compound  symmetry  case  functional  remark  result  experiment
Cs₂PtH₄  P4₂/mnm, #136  (100) surface, slab thickness = 9.1 Å  r2SCAN meta-GGA  -  γ_surf 0.20 J/m²  -
monoclinic lanthanum tantalate  -  Sn dopant on a Ta site (SnTa), 1/4 substitution  HSE06 hybrid DFT  doubtful: it includes the strain energy of another functional's geometry  substitution energy E_sub 7.82 eV  -
InTeS  P2₁/c, #14  (001) surface, slab thickness = 13.2 Å  r2SCAN meta-GGA  -  average nearest-neighbor distance 2.576 angstrom; geometric slab thickness excluding atomic radii 11.94 angstrom; smallest interatomic separation 2.414 angstrom  -
orthorhombic TlO₄Cl  -  (001) surface, slab thickness = 11.2 Å  DFT (PBEsol)  -  ionization energy 7.40 eV  -
HfSe3  P21/m  Co substituting for Se (site 1 of 3), 1 in 24  HSE06 hybrid DFT  -  calculated occupied-unoccupied gap 0.000 eV; total spin magnetic moment of the cell 3 μ_B; maximum spin magnetic moment on a single atom 1.947 μ_B  -
MgCdHgS₃  -  (010)-oriented slab, film thickness ca. 8 Å, Miller indices {100} in the underlying tetragonal lattice, Te substitution at the outermost S positions  PBEsol+D3  -  calculated direct band gap 0.813 eV  -
δ′-dititanium nitride  -  Nb dopant on a Ti site (NbTi), 2.78% Nb doping  r2SCAN meta-GGA  -  lattice parameter along the a axis 4.135 angstrom; cell parameter along the c axis 8.849 angstrom; average nearest-neighbor distance at the 3-coordinate dopant site 2.141 angstrom; relative change in volume per atom 0.267 %  -
FeCoPt₄Ni₂  I4/mmm, #139  (100) surface, slab thickness = 3.8 Å  r2SCAN meta-GGA  -  workfunction 5.23 eV  -
ordered InP₀.₅As₀.₅  Pmn2₁, #31  (010) surface, slab thickness = 17.0 Å  HSE06 hybrid DFT  -  γ_surf 0.54 J/m²  -
Y₄GeBiSe₂  P2/m, #10  neutral Se self-interstitial (Seᵢ), relative to the pure elements, supercell of 32 atoms  DFT (PBEsol)  -  E_form 0.68 eV  -
ThAsS  P4/nmm  (100) surface, 6.0 Å film  HSE06 hybrid DFT  -  calculated band gap E_g 0.00 eV  -
tungsten triselenide  Cmcm, #63  -  rSCAN  doubtful: it includes the strain energy of another functional's geometry  E_f -0.02 eV/atom  -
L12 CrPt₃  -  (111) surface, slab thickness = 4.5 Å  r2SCAN meta-GGA  -  density of electronic states g(E) within roughly 0.2 eV on either side of the Fermi level 1.547 states/eV per atom; spin polarization P close to the Fermi level 39.39 %; maximum spin magnetic moment on a single atom 3.566 μ_B  -
Sr₂ZnTeO₆  C2/m, #12  -  r²SCAN+rVV10  -  calculated largest gap near E_F 2.469 eV; calculated occupied-unoccupied gap 2.469 eV  band gap 4.14 eV (powder, 298 K, diffuse reflectance)
InAl5P3Sb3  P3m1  neutral Sb vacancy (site 1 of 3), 48-atom cell  HISS  doubtful  total spin magnetic moment of the cell 0.500 μ_B; maximum spin magnetic moment on a single atom 0.052 μ_B  -
IrPd₂Te₆  P3̄1m, #162  (101̄0) surface, slab thickness = 18.5 Å  r2SCAN meta-GGA  -  γ_surf 0.63 J/m²  -